Calculated properties

In experiments on VP2O7 (P21), the volume is 12.38 Å³/atom (diffraction). With DFT-PBE, we obtain for VP$_2$O$_7$ [P2$_1$] a volume of 13 Å^3/atom.
With PET-OMat-S (machine-learned potential), we obtain for Pt6SiGe3 [C2/m] a volume of 16 Å^3/atom.
With PET-MAD-S 1.6 (machine-learned potential), we obtain for Cd$_5$S$_4$Se [Imm2] a volume of 26 Å^3/atom.
Calculations on TaVCN [Cm] with MACE-MPA-0 (machine-learned potential) yield a volume of 10 Å^3/atom.
Calculations on GaAlN2 [P3m1] with r²SCAN+D3(BJ) yield a volume of 11 Å^3/atom.
With PBE+D3(BJ), we obtain for HfTe$_2$ [P$\bar{3}$m1] a volume of 28 Å^3/atom.
Experimentally, TiSrO3 (I4/mcm) has a volume of 11.84 Å³/atom (diffraction). Calculations on tetragonal TiSrO$_3$ [I4/mcm] with DFT-PBE yield a volume of 12 Å^3/atom.
With PET-OMat-S (machine-learned potential), we obtain for NiCo$_3$Si$_2$ [P2$_1$/m] a volume of 11 Å^3/atom.
Calculations on Mg3ZnO4 [P-43m] with PET-MAD-S 1.6 (machine-learned potential) yield a volume of 12 Å^3/atom.
Calculations on InTa$_4$Te$_4$Se$_4$ [F$\bar{4}$3m] with DFT-PBEsol yield a volume of 26 Å^3/atom.
Calculations on K3RbPd6Te8 [C2] with MACE-MPA-0 (machine-learned potential) yield a volume of 31 Å^3/atom.
With AM05, we obtain for PbSiGe$_2$ [P$\bar{4}$m2] a volume of 26 Å^3/atom.